Calculated properties

formula & space group & case & functional & remark & result & lab value \\
\hline
zinc-blende CdTe & F-43m & (110) surface, 7.0 Å film & PBE & - & electron affinity (EA) 3.84 eV & CdTe (F-43m): electron affinity = 4.28 eV (p-type) \\
rutile HfO₂(100) surface & P4₂/mnm, no. 136 & 12.0 Å film & HSE06@PBE & - & electron affinity (EA) 3.02 eV & HfO2 (phase not stated): electron affinity = 2.7 eV \\
orthorhombic SnHf₂SiO₈ & Imm2, no. 44 & - & PBE & - & directional harmonic mean hole mass ⟨1/mh*⟩⁻¹ 1.743 m0; G_VRH 94.35 GPa; VRH-averaged elastic modulus E 244.3 GPa; largest normal-mode wavenumber at the simulation cell's Brillouin-zone center 801.1 cm^-1; SnSi₃O₈–SnHf₃O₈ mixing energy (Immm endmembers as reference) 68.37 meV atom⁻¹; Poisson's ratio (Voigt–Reuss–Hill average) 0.295 & - \\
orthorhombic ordered In₀.₅Al₀.₅N(010) surface & Pmc2₁, no. 26 & 11.5 Å film & PBEsol & - & ionization potential 5.25 eV & - \\
CrFe₂ & - & slab model of the (101̄0) surface, about 10 Å thick ({211} on the underlying cubic axes) & r2SCAN & doubtful & computed band-gap energy 0.00 eV & - \\
trigonal ordered In₀.₅Ga₀.₅Se & P3̄m1, no. 164 & neutral H interstitial (Hᵢ), 32-atom cell, from the pure elements & rev-vdW-DF2 & - & formation energy E_f 1.24 eV & - \\
trigonal Pb₆S₅Se(101̄0) surface & P3̄m1, no. 164 & 7.4 Å film & HSE06@PBE & - & ionization potential 5.55 eV & - \\
P2-NaCoO2 & P63/mmc & neutral Co vacancy, 32-atom cell & PBEsol & - & mean outward displacement of first-shell atoms from the defect site 0.143 Å; largest displacement of a host atom 0.157 Å & - \\
orthorhombic HfNbTi₂O₈ & Pmmm, no. 47 & neutral O vacancy (V_O) (next to 2 Nb and 1 Ti), 36-atom cell & AM05 & - & near-Fermi-level density of states (DOS, window half-width ≈ 0.4 eV) 0.294 states/eV per atom & - \\
monoclinic Ti₂WMoSe₄Te₃S & Pm, no. 6 & - & SCAN & doubtful: it includes the strain energy of another functional's geometry & W₃MoSe₄Te₃S–Ti₃MoSe₄Te₃S mixing energy (Pm endmembers as reference) 24.78 meV atom⁻¹ & - \\
trigonal MgHgZnTe₃(112̄0) surface & P3m1, no. 156 & 11.2 Å film & PBE & - & surface formation energy 0.27 J/m² & - \\
rhombohedral RhCo(101̄0) surface & R3̄m, no. 166 & 3.8 Å film & PET-OMat-S (machine-learned potential) & - & surface formation energy 2.26 J/m² & - \\
monoclinic PdP₂(001) surface & C2/c, no. 15 & 12.4 Å film & PBE & - & electron work function 5.02 eV & - \\
monoclinic InGaS₃(001) surface & C2/m, no. 12 & 14.0 Å film & LDA & - & electron work function 5.71 eV & - \\
tetragonal CuO(101) surface & P4₂/mmc, no. 131 & 7.7 Å film & r2SCAN & - & near-Fermi-level density of states (DOS, window half-width ≈ 0.2 eV) 0.686 states/eV per atom & - \\
monoclinic ordered Ta₀.₅Nb₀.₅S₂ & Cm, no. 8 & - & PBE+D3(BJ) & - & lattice parameter a 12.00 Å; cell parameter along the b axis 3.298 Å; unit-cell parameter c 5.725 Å; mass density 5.972 g/cm^3; average nearest-neighbor distance ⟨dNN⟩ 2.460 Å; lattice angle β of the conventional cell 99.22 deg & - \\
double perovskite Sr₂NiWO₆ & I4/m, no. 87 & - & PBEsol & - & lattice parameter a 5.517 Å; unit-cell parameter c 7.913 Å & a = 5.557, c = 7.913 Å (diffraction) \\
Al₂Cu & - & slab model of the (101) surface, about 10 Å thick, with Ir for the outermost Cu & PW91 & - & electron work function 4.56 eV & - \\
trigonal LaYO₃(112̄0) surface & P3̄m1, no. 164 & 3.8 Å film & LDA & - & ionization potential 4.54 eV & - \\
tetragonal Ti₂C & I4₁/amd, no. 141 & substitutional N on the C site (N_C), 1 in 8 & PBEsol & - & lattice parameter a 6.028 Å; unit-cell parameter c 8.535 Å; average of the 6 shortest interatomic distances from the doping site 2.065 Å; relative change in volume per atom -0.664 % & - \\
orthorhombic Cd₃F₂Br₂Cl₂ & Fmmm, no. 69 & - & PBE & doubtful & directional harmonic mean hole mass ⟨1/mh*⟩⁻¹ 2.977 m0 & - \\
Cs2O & Pnnm & - & PBEsol & - & average volume per atom 31.6 A^3/atom & Cs2O (R-3m): volume = 33.10 Å³/atom (diffraction) \\
rhombohedral In₄GaAs₂Sb₃(112̄0) surface & R3m, no. 160 & 9.0 Å film & revPBE+D3(BJ) & - & computed minimum vertical band gap 0.718 eV & - \\
SnO2 & P3121 & (10-10) surface, 7.6 Å film & PBEsol & - & ionization potential 6.96 eV & SnO2 (rutile, P42/mnm): ionisation energy = 8.5 eV \\